Simulation summary

NZP-type CsHf2(PO4)3 was studied in r2SCAN, where its volume equals 14.7 Å³/atom. Within r2SCAN, Ni3Ge2 in R-3m, no. 166 is found to have a volume of 12.9 Å³/atom. Within revTPSS, Nb2WMo in Immm, no. 71 is found to have a volume of 16.4 Å³/atom. Li3AgNb8O22 in P1 was studied in r²SCANh, where its volume equals 12.1 Å³/atom. MnNi3Ge2 in P63/mmc, no. 194 was studied in r2SCAN, where its volume equals 12.4 Å³/atom. Within r2SCAN, TiCo7 in Fm-3m, no. 225 is found to have a volume of 11.3 Å³/atom. Within r2SCAN, Sc15PdGe32 in Cm, no. 8 is found to have a volume of 18.4 Å³/atom. Measurements on HfO2 (P21/c) find a volume of 11.53 Å³/atom (diffraction). rutile hafnium dioxide was studied in B3LYP, where its volume equals 12.8 Å³/atom.